Computed values

Compound & Symmetry & Case & Functional & Remark & m$_e$* [m_0] & experiment \\
\hline
monoclinic SnSi$_5$C$_6$ & Cm & +0.75% uniaxial strain along [001] & GFN1-xTB (tight binding) & - & 0.71 & - \\
zincblende MgTe & - & - & AM05 & - & 0.17 & - \\
cubic Y$_2$O$_3$ & Ia$\bar{3}$ & -1.2% biaxial strain in the (001) plane & DFT-PBEsol & - & 0.52 & - \\
Sc2InGaO6 & R3 & - & r²SCAN+rVV10 & - & 0.43 & - \\
hexagonal ordered K$_{0.5}$Li$_{0.5}$S & P6$_3$/mmc & - & DFT-PBEsol & - & 0.75 & - \\
monoclinic B$_4$N$_3$P & Cm & -1.5% biaxial strain in the (001) plane & GFN1-xTB (tight binding) & - & 1.53 & - \\
monoclinic ordered Si$_{0.25}$Ge$_{0.75}$O$_2$ & C2 & - & DFT-PBEsol & - & 0.50 & - \\
trigonal Cd$_4$Zn$_2$S$_3$Se$_3$ & P3m1 & - & revTPSS & - & 0.11 & - \\
tetragonal tin zinc oxide SnZnO$_2$ & P4mm & - & r²SCAN+rVV10 & - & 0.50 & - \\
anatase HfO$_2$ & - & -1% biaxial strain in the (001) plane & DFT-r2SCAN & - & 0.62 & - \\
orthorhombic copper gallium aluminum oxide Cu$_2$GaAlO$_4$ & Pnnm & -4.5% biaxial strain in the (001) plane, other dimensions held & DFT-PBEsol & - & 0.68 & - \\
Mg3GaAlO6 & R3m & - & r²SCAN+rVV10 & - & 0.37 & - \\
cubic SrTiO$_3$ & Pm$\bar{3}$m & -1.2% uniaxial strain along [110] & DFT-PBE & - & 0.59 & SrTiO3 (Pm-3m): electron mass 1.5 mₑ (a cyclotron mass, at a low temperature, by quantum oscillations, on electron-doped single crystals) \\
trigonal ordered Cs$_{0.5}$K$_{0.5}$I & P$\bar{3}$m1 & - & DFT-r2SCAN & - & 0.36 & - \\
cubic lithium tantalum niobium oxide Li$_2$TaNbO$_6$ & Fm$\bar{3}$m & at 10 GPa & DFT-PBEsol & doubtful & 0.38 & - \\
tetragonal silver gold fluoride AgAuF$_4$ & I4/mcm & on the lattice of NaAuF4 & DFT-PBE & - & 1.47 & - \\
orthorhombic tantalum oxide Ta$_2$O$_5$ & Cmmm & +1% biaxial strain in the (001) plane, other dimensions held & mBJ & doubtful & 0.55 & - \\
CdZnSe2 & P3m1 & - & DFT-r2SCAN & - & 0.11 & - \\
trigonal yttrium bismuth aluminum oxide YBiAl$_2$O$_6$ & P$\bar{3}$m1 & - & DFT-PBE & - & 0.44 & - \\
B1 CsF & - & at 2 GPa & r²SCAN+rVV10 & - & 0.56 & - \\
GeSe & - & ultrathin sheet, +1.6% uniaxial strain in its plane, at right angles to a shortest lattice vector & DFT-PBEsol & doubtful: the k-points may have missed a band edge, or a crossing of bands & 0.31 & - \\
trigonal ordered Na$_{0.5}$Li$_{0.5}$S & P3m1 & - & DFT-r2SCAN & - & 0.54 & - \\
trigonal barium magnesium phosphide BaMg$_2$P$_2$ & P$\bar{3}$m1 & +0.75% biaxial strain in the (0001) plane & DFT-PBEsol & - & 0.38 & - \\
orthorhombic TiSi$_3$O$_8$ & Cmmm & - & DFT-PBEsol & doubtful & 1.83 & - \\
monoclinic GeSi$_2$N$_4$ & P2$_1$/m & at 15 GPa & rSCAN & doubtful & 0.42 & - \\
hexagonal ordered GaSe$_{0.5}$S$_{0.5}$ & P6$_3$mc & +2% uniaxial strain along [1-100], other dimensions held & PBEsol+D3 & doubtful & 0.14 & - \\
trigonal GeSi$_2$ & P$\bar{3}$m1 & +2% biaxial strain in the (0001) plane, other dimensions held & GFN1-xTB (tight binding) & - & 0.32 & - \\
monoclinic yttrium niobium oxide YNbO$_4$ & P2$_1$/c & - & DFT-r2SCAN & doubtful & 0.70 & - \\
orthorhombic GeTi$_3$O$_8$ & Cmmm & - & rev-vdW-DF2 & - & 0.83 & - \\
zinc-blende AlAs & - & +3% shear strain between [001] and [110] & mBJ & doubtful & 0.36 & unstrained AlAs (zinc blende, F-43m): electron mass 0.71 m_e (density-of-states) \\
triclinic MgAg$_2$SiS$_4$ & P1 & - & optB88-vdW & - & 0.22 & - \\
tetragonal tungsten selenide WSe$_3$ & P4/ncc & - & PBE+D3(BJ) & - & 0.33 & - \\